Calculated properties

| formula | space group | system | lab value | functional | remark | V/N [Å3/atom] |
|---|---|---|---|---|---|---|
| Hf1.5Nb1.5Si2 | P4/mbm, tetragonal | substitutionally disordered alloy | - | DFT (r2SCAN) | - | 16.8 |
| AgIn3As2Se2 | P-4m2 | - | - | r2SCAN+rVV10 | - | 27.9 |
| Zr0.75Cr0.25O2 | P21/c | random alloy | - | DFT (r2SCAN) | - | 11.1 |
| Rb2Mo2O5(C2O4)2·2H2O | P2_1/c, monoclinic | - | - | r2SCAN+U+rVV10 | - | 13.2 |
| SrCo0.5Mo0.5O3 | Pm-3m, cubic | substitutionally disordered alloy | - | r2SCAN+U | - | 12.4 |
| Ti0.75V0.25O2 | C2/m, monoclinic | substitutionally disordered alloy | - | r2SCAN+U | - | 11.8 |
| SnInBr4Cl | C2/m, monoclinic | - | - | r2SCAN+rVV10 | - | 38.1 |
| bismuth fluoride (BiF3) | Imm2, orthorhombic | - | BiF3 (Fm-3m): volume = 12.09 Å³/atom (295 K, diffraction) | r2SCAN+rVV10 | - | 14.0 |
| Al0.111In0.889Sb | F-43m, cubic | substitutionally disordered alloy | - | r2SCAN+rVV10 | - | 34.0 |
| Co0.75Ni0.25Si | P213 | random alloy | - | DFT (r2SCAN) | - | 10.6 |
| lanthanum nickel oxide (LaNiO3) | Pnma, orthorhombic | - | LaNiO3 (R-3c): volume = 11.25 Å³/atom (diffraction) | DFT (r2SCAN) | - | 11.3 |
| ZnS0.622Te0.378 | F-43m, cubic | substitutionally disordered alloy | - | r2SCAN+rVV10 | - | 22.4 |
| double perovskite TaYSr2O6 | - | - | volume = 14.04 Å³/atom (293 K, diffraction) | DFT (r2SCAN) | - | 14.1 |
| Sr6CaSnB6O18 | R-3, rhombohedral | - | - | DFT (r2SCAN) | - | 12.6 |
| molybdenum nitride (Mo2N) | Pbcn, orthorhombic | - | Mo2N (I41/amd): volume = 11.76 Å³/atom (diffraction) | DFT (r2SCAN) | - | 12.2 |
| Cd0.875Sn0.125Se | P63mc | random alloy | - | r2SCAN+rVV10 | The cell didn't keep the structure that is given, since its atoms moved up to 0.9 Å from their sites, so its values are those of a distorted form | 28.6 |
| intermetallic MnNi2Al3 | P4/mmm, tetragonal | - | - | DFT (r2SCAN) | - | 12.4 |
| calcium lanthanum titanium oxide (CaLaTi2O6) | Pmn2_1, orthorhombic | - | - | DFT (r2SCAN) | - | 11.8 |
| Sc2Ge1.8Si0.2O7 | C2/m, monoclinic | substitutionally disordered alloy | - | DFT (r2SCAN) | - | 12.3 |
| bismuth nickel oxide (Bi2NiO6) | P4_2/mnm, tetragonal | - | - | r2SCAN+U | - | 12.6 |
| WO0.744S1.256 | R3m, rhombohedral | substitutionally disordered alloy | - | r2SCAN+rVV10 | - | 16.5 |
| calcium tin oxide (Ca6SnO8) | Fm-3m, cubic | - | - | DFT (r2SCAN) | - | 14.4 |
| Mn0.5Ni0.5MoO4 | P2/c, monoclinic | substitutionally disordered alloy | - | r2SCAN+U | - | 11.0 |
| Ba2YInTe5 | Cmc21 | - | volume = 35.49 Å³/atom (153 K, diffraction) | r2SCAN+rVV10 | - | 36.2 |
| titanium tantalum oxide (Ti5TaO12) | C2/m, monoclinic | - | - | DFT (r2SCAN) | - | 10.7 |
| ScSi0.767Ge0.233 | Cmcm, orthorhombic | substitutionally disordered alloy | - | DFT (r2SCAN) | - | 18.3 |
| palladium telluride (PdTe2) | P-3m1, trigonal | - | volume = 23.90 Å³/atom (113 K, diffraction) | r2SCAN+rVV10 | - | 24.5 |
| Y0.125Sb1.875S3 | Pnma, orthorhombic | substitutionally disordered alloy | - | r2SCAN+rVV10 | - | 24.4 |
| intermetallic Ba2Al | I4/mmm, tetragonal | - | - | r2SCAN+rVV10 | - | 44.7 |
| calcium titanium oxide (Ca4Ti3O10) | Pbca, orthorhombic | - | - | DFT (r2SCAN) | - | 11.7 |
| V12O29 | C2/m | - | - | DFT (r2SCAN) | - | 12.1 |
| Ta0.25Mo0.75Se2 | P6_3/mmc, hexagonal | substitutionally disordered alloy | - | r2SCAN+rVV10 | - | 20.9 |